Sr₃Al₃Ge₂NbO₁₄ (space group #150) was studied in HSE06, where its calculated smallest direct gap equals 5.676 eV.

Within CAM-B3LYP, PbCdSe₂ (space group #156) (at 8 GPa) is found to have a calculated smallest direct gap of 3.601 eV.

Ca₄SbBr₅ (space group #12) (-1.5% [010] uniaxial strain) was studied in rSCAN, where its calculated smallest direct gap equals 1.580 eV.

Within DD-r2SCANH, MgZn₂O₃ (space group #164) ((0001)-plane biaxial strain: +0.8%) is found to have a calculated smallest direct gap of 4.156 eV. Measurements on MgZn2O3 (alloy, P63mc) find a band gap of 3.99 eV (film, optical transmission).